Computed values

tetragonal BaCa2GaO4F (I4/mcm, tetragonal)
functional: DFT-r2SCAN
volume: 13.7 A^3/atom

tetragonal TaW7 (I4/mmm, tetragonal)
functional: PET-MAD-S 1.6 (machine-learned potential)
volume: 16.2 A^3/atom

orthorhombic BaSrMg2In6 (C222, orthorhombic), -1.5% (001) biaxial strain
functional: PET-OMat-S (machine-learned potential)
volume: 29.1 A^3/atom

rhombohedral Sb2Se2Te (R-3m, rhombohedral), +2% strain applied along the [11-20] axis
functional: rVV10
volume: 30.2 A^3/atom
experiment: unstrained Sb2Se2Te (R3m): volume = 28.79 Å³/atom (diffraction)

monoclinic C3H6CrN2O6 (P21/m, monoclinic), -0.75% (001) biaxial strain
functional: rVV10
volume: 10.1 A^3/atom

MnNiZn6 (I4/mmm)
functional: DFT-PBEsol
volume: 12.8 A^3/atom

Kr (P63/mmc)
functional: DFT (LDA)
volume: 37.8 A^3/atom

Ti3Si5Ge (C2)
functional: DFT-PBEsol
volume: 14.1 A^3/atom